Calculated properties

Task: estimate the HSE12s result for Mn2Fe3 in #69 (P = 6 GPa) (remark: doubtful).
Answer: cell volume per atom 14.4 Å³ per atom

Task: estimate the DFT-r2SCAN result for NaIr2 in #227.
Answer: cell volume per atom 16.8 Å³ per atom

Q: What does HSE12 give for rock-salt YAs?
A: The cell volume per atom is 24.5 Å³ per atom.
Measurements on it find a volume of 24.21 Å³/atom (diffraction).

Q: What does SevenNet-l3i5 (machine-learned potential) give for Pt4Si3Ge5 in #215?
A: The cell volume per atom is 17.3 Å³ per atom.

Q: What does DFT-HSE06 give for GaBNSb in #26?
A: The cell volume per atom is 17.3 Å³ per atom.

Task: estimate the DFT-PBEsol result for Co2Al2Si in #164.
Answer: cell volume per atom 12.6 Å³ per atom

Q: What does r2SCAN+rVV10 give for MgSnZn2O4 in #25?
A: The cell volume per atom is 13.6 Å³ per atom.

Q: What does rVV10 give for CuO2F6 in #2 (P = 1 GPa)?
A: The cell volume per atom is 11.3 Å³ per atom.

Task: estimate the DFT-HSE06 result for Cs2AuCl in Cmcm.
Answer: cell volume per atom 43.6 Å³ per atom

Q: What does HISS give for LiScSTe in #156?
A: The cell volume per atom is 23.8 Å³ per atom.

Task: estimate the DFT-r2SCAN result for tetragonal LiInO2.
Answer: cell volume per atom 10.9 Å³ per atom

Task: estimate the DFT-r2SCAN result for Pb2SiC3 in P3m1.
Answer: cell volume per atom 16.1 Å³ per atom

Q: What does PET-OMat-S (machine-learned potential) give for CsSbSe2 in #160?
A: The cell volume per atom is 33.7 Å³ per atom.
Experiment gives CsSbSe2 (P21/c) a volume of 35.65 Å³/atom (diffraction).

Task: estimate the r2SCAN+SOC result for LaIn2 in Fd-3m.
Answer: cell volume per atom 27.2 Å³ per atom

Task: estimate the DFT-PBEsol result for Cu2HgBr2ClI in #1.
Answer: cell volume per atom 27.4 Å³ per atom

Q: What does SevenNet-l3i5+D3(BJ) (machine-learned potential) give for BiScSb2S6 in R3m?
A: The cell volume per atom is 23.0 Å³ per atom.

Task: estimate the DFT-r2SCAN result for CaF2-type PtAl2 (-1.2% strain applied along the [111] axis).
Answer: cell volume per atom 17.1 Å³ per atom
Measurements on unstrained PtAl2 (Fm-3m) find a volume of 17.20 Å³/atom (diffraction).

Task: estimate the DFT (LDA) result for TaRh in #123.
Answer: cell volume per atom 15.1 Å³ per atom

Task: estimate the AM05 result for B4P2AsSb in Amm2 (at 2.5 GPa).
Answer: cell volume per atom 13.3 Å³ per atom

Q: What does DFT (LDA) give for CdZn3SeTe3 in #38?
A: The cell volume per atom is 26.7 Å³ per atom.

Q: What does optPBE-vdW give for Cu2CdSnSSe3 in #8 (+3% strain applied along the [010] axis)?
A: The cell volume per atom is 25.1 Å³ per atom.

Task: estimate the HISS+SOC result for BeIn2SnAs2P2 in #5.
Answer: cell volume per atom 23.4 Å³ per atom

Q: What does r2SCAN+D4 give for NaLi2AgI4 in #121 (-1.5% strain applied along the [110] axis)?
A: The cell volume per atom is 35.4 Å³ per atom.

Q: What does DFT-r2SCAN give for W3B2 in #127?
A: The cell volume per atom is 11.5 Å³ per atom.

Q: What does SevenNet-0 (machine-learned potential) give for CsPbO6I in #149?
A: The cell volume per atom is 20.4 Å³ per atom.

Q: What does WC give for Na2YBiTe4 in P2/m (-2% biaxial strain in the (100) plane)?
A: The cell volume per atom is 31.0 Å³ per atom.

Task: estimate the vdW-DF-cx result for HfTi2S6 in #162 ((0001) plane strained biaxially by -1.5%).
Answer: cell volume per atom 19.2 Å³ per atom

Task: estimate the SevenNet-0+D3(BJ) (machine-learned potential) result for Ga3AlP4 in #215.
Answer: cell volume per atom 20.2 Å³ per atom

Task: estimate the DFT-r2SCAN result for Ga2AlPAs2 in #44.
Answer: cell volume per atom 22.0 Å³ per atom

Task: estimate the HISS result for KIrTe2 in #164.
Answer: cell volume per atom 27.9 Å³ per atom

Task: estimate the optB88-vdW result for Mg2Pd3Zn in #123.
Answer: cell volume per atom 15.4 Å³ per atom

Task: estimate the DFT-PBEsol result for TaRu3Al2 in #123.
Answer: cell volume per atom 14.0 Å³ per atom